{"formula": "TaPbSe2", "sg": "P-6m2", "case": "-2% axial strain in the [11-20] direction", "xc": "SevenNet-l3i5 (machine-learned potential)", "mean atomic volume [Å3/atom]": 24.4, "measured": "unstrained TaPbSe2 (P-6m2): volume = 23.96 Å³/atom (diffraction)"}
{"formula": "YSc3InN5", "sg": "Cm", "xc": "PET-OMat-S (machine-learned potential)", "mean atomic volume [Å3/atom]": 12.5}
{"formula": "D022 titanium trialuminide", "sg": "I4/mmm", "case": "(001) in-plane biaxial strain of -1.5%", "xc": "EAM (force field)", "remark": "doubtful: it relaxed to a cell whose proportions differ from the given one's by over 8%", "mean atomic volume [Å3/atom]": 16.5}
{"formula": "Zn4S3Te", "sg": "Cm", "xc": "PBE", "mean atomic volume [Å3/atom]": 22.6}
{"formula": "HfZrGe2O8", "sg": "I-4", "case": "(100) in-plane biaxial strain of +2%", "xc": "PBE", "mean atomic volume [Å3/atom]": 10.9}
{"formula": "AgIn3", "sg": "Cmmm", "xc": "PBEsol", "mean atomic volume [Å3/atom]": 22.7}
{"formula": "α-GeTe", "sg": "R3m", "case": "-1.6% biaxial strain in the (0001) plane", "xc": "MACE-MPA-0 (machine-learned potential)", "mean atomic volume [Å3/atom]": 28.3, "measured": "unstrained GeTe (Fm-3m): volume = 27.16 Å³/atom (diffraction)"}
{"formula": "NbMoPt4Si6", "sg": "Pm", "case": "-1.5% uniaxial strain along [010]", "xc": "LAK", "mean atomic volume [Å3/atom]": 15.3}
{"formula": "Au2Ag7Sn3", "sg": "Amm2", "xc": "PET-OMAD-S (machine-learned potential)", "mean atomic volume [Å3/atom]": 18.8}
{"formula": "Ta3Nb3CN5", "sg": "Cm", "xc": "PBE", "mean atomic volume [Å3/atom]": 10.9}
{"formula": "IrCo3Si8", "sg": "R-3m", "case": "at 7.5 GPa", "xc": "SevenNet-0 (machine-learned potential)", "mean atomic volume [Å3/atom]": 13.0}
{"formula": "In2GaAl2P5", "sg": "Cm", "xc": "PBE", "mean atomic volume [Å3/atom]": 22.9}
{"formula": "Cd7S3Se2Te2", "sg": "Imm2", "xc": "SevenNet-l3i5 (machine-learned potential)", "mean atomic volume [Å3/atom]": 29.8}
{"formula": "rhombohedral La2Ni7", "case": "(0001) in-plane biaxial strain of -2%", "xc": "PET-MAD-S 1.6 (machine-learned potential)", "mean atomic volume [Å3/atom]": 14.3, "measured": "unstrained La2Ni7 (P63/mmc): volume = 15.12 Å³/atom (diffraction)"}
{"formula": "PdCo3Ge2Si2", "sg": "Pm", "xc": "revPBE", "mean atomic volume [Å3/atom]": 13.6}
{"formula": "sodium bismuth disulfide", "sg": "R-3m", "case": "at a pressure of 3 GPa", "xc": "PBEsol", "mean atomic volume [Å3/atom]": 22.1}
{"formula": "ScNiO3", "sg": "R3", "xc": "PBEsol", "remark": "doubtful: the cells may be in different spin or electronic states, so their differences needn't come from the stated change", "mean atomic volume [Å3/atom]": 10.2}
{"formula": "wurtzite indium mononitride", "xc": "PBE", "mean atomic volume [Å3/atom]": 16.1, "measured": "volume = 15.39 Å³/atom (diffraction)"}
{"formula": "Ti3Sb", "sg": "Pm-3n", "xc": "PBEsol", "mean atomic volume [Å3/atom]": 17.1, "measured": "volume = 17.76 Å³/atom (diffraction)"}
{"formula": "CdSn5O6", "sg": "P4mm", "xc": "r²SCAN+D3(BJ)", "mean atomic volume [Å3/atom]": 17.1}
{"formula": "Ga8P7As", "sg": "R3", "xc": "PBEsol", "mean atomic volume [Å3/atom]": 18.6}
{"formula": "Hf4CN2", "sg": "Cmme", "xc": "PET-OMat-S (machine-learned potential)", "mean atomic volume [Å3/atom]": 13.6}
{"formula": "Ti3Ta3C4Si2", "sg": "P3m1", "xc": "PBE", "mean atomic volume [Å3/atom]": 12.6}
{"formula": "gamma-trigermanium tetranitride", "sg": "Fd-3m", "xc": "PET-MAD-S 1.6 (machine-learned potential)", "mean atomic volume [Å3/atom]": 9.9}
{"formula": "Hf2ZrTiO8", "sg": "Cm", "xc": "PET-OMat-S (machine-learned potential)", "mean atomic volume [Å3/atom]": 13.7}
{"formula": "lithium metagallate", "sg": "P4/mmm", "case": "+1.6% axial strain in the [001] direction", "xc": "SevenNet-l3i5+D3(BJ) (machine-learned potential)", "mean atomic volume [Å3/atom]": 8.5, "measured": "unstrained LiGaO2 (Pna21): volume = 10.75 Å³/atom (diffraction)"}
{"formula": "manganese aluminium boride MAB phase", "sg": "Cmmm", "case": "+2.4% axial strain in the [100] direction", "xc": "PBE", "mean atomic volume [Å3/atom]": 9.2, "measured": "unstrained Mn2AlB2 (Cmmm): volume = 9.35 Å³/atom (diffraction)"}
{"formula": "Ca2In2O5", "sg": "Ima2", "xc": "r²SCAN", "mean atomic volume [Å3/atom]": 14.2}
{"formula": "Li2ScTaRh4", "sg": "R-3m", "xc": "MACE-MPA-0 (machine-learned potential)", "mean atomic volume [Å3/atom]": 14.6}
{"formula": "Na2CoPb2", "sg": "I41/amd", "xc": "PBE", "mean atomic volume [Å3/atom]": 25.3}
{"formula": "BiRuFe2O6", "sg": "R3", "xc": "PBE", "mean atomic volume [Å3/atom]": 11.8}
{"formula": "rock-salt SrSe", "sg": "Fm-3m", "xc": "PBE", "mean atomic volume [Å3/atom]": 31.3, "measured": "volume = 30.23 Å³/atom (diffraction)"}